At the r2SCAN+rVV10 level, the (112) face of CuAu-I ordered In0.5Ga0.5As (space group No. 115) shows a VBM depth below vacuum of 5.1 eV.
At the HSE06 level, rhombohedral Be2ScSbO6 (space group No. 148) shows a theoretical electronic band gap of 5.8 eV.
According to r2SCAN, monoclinic Sr2MgNiMn4O12 (space group No. 12) (temperature: 300) has a 4ph scattering rate Γ_4ph normalised by the total rate for heat-carrying modes at 300 K (BTE with r2SCAN force constants) of 4.2 % and a phonon MFP at 50% of cumulative κ_L at 300 K from the Boltzmann transport equation with r2SCAN of 25.9 nm.
According to DD-r2SCANH with spin-orbit coupling, hexagonal CdGa4ON4 (space group No. 186) has a theoretical electronic band gap of 2.6 eV.
According to r2SCAN, Tb4HfAl15 (space group R-3m) has a bulk modulus B_0 of 87 GPa.
According to r2SCAN+U, monoclinic Hg2Ni3TeO8 (space group No. 13) (remark: without scattering by spins) has a κ_ph,a (300 K, r2SCAN+U BTE) of 14.31 W m⁻¹ K⁻¹, a lattice thermal conductivity along the b axis at 300 K (BTE, r2SCAN+U) of 7.84 W m⁻¹ K⁻¹, a c-axis lattice thermal conductivity at 300 K from the Boltzmann transport equation with r2SCAN+U of 10.14 W m⁻¹ K⁻¹, a lattice thermal conductivity along the most conductive direction at 300 K (BTE, r2SCAN+U) of 14.69 W m⁻¹ K⁻¹ and a directionally averaged isotopically pure lattice thermal conductivity κ_lat at 300 K from the Boltzmann transport equation with r²SCAN+U of 10.80 W m⁻¹ K⁻¹.
In experiments on CdSe (P63mc), the volume is 28.05 Å³/atom (diffraction). At the HSEsol level, wurtzite cadmium selenide shows a volume per atom of 28 Å^3/atom.
According to r2SCAN, LiLuTi2O6 (space group Pmc21) has a modulus of rigidity of 83 GPa and an E-modulus of 213 GPa.
According to r2SCAN+rVV10, monoclinic ordered Ge0.5Si0.5As (space group No. 8) has a net magnetization of 0.0 μB/atom.
According to r2SCAN, of the electrons alone, at long wavelengths, monoclinic mercury molybdenum oxide Hg8Mo3O13 (space group No. 13) has a refractive index n of 2.522 and an optical birefringence of 0.717.
At the r2SCAN+rVV10 level, hexagonal Ti3Os3SiP2 (space group No. 189) shows a bulk modulus B_0 of 257 GPa.
At the r2SCAN level, cubic thallium tin iodide Tl2SnI6 (space group No. 225) shows a crystallographic density D_x of 5.72 g/cm^3, an energy above the lowest-energy combination of other phases of 51 meV per atom and a cohesive energy of 2.18 eV atom⁻¹.
At the r2SCAN level, orthorhombic PbP2N4 (space group No. 40) shows a volume per atom of 12 Å^3/atom.
According to r2SCAN, the (112) face of tetragonal tellurium dioxide (TeO2) (space group No. 92) (remark: perhaps lowered by a distortion) has a surface energy per unit area of 0.5 J m⁻².
According to r2SCAN+rVV10, the (110) face of cubic vanadium technetium telluride VTcTe (space group No. 216) has a surface energy per unit area of 1.7 J m⁻².
At the r2SCAN level, cubic lithium aluminum germanide LiAlGe (space group No. 216) shows a formation energy from the elements of -0.4 eV atom⁻¹.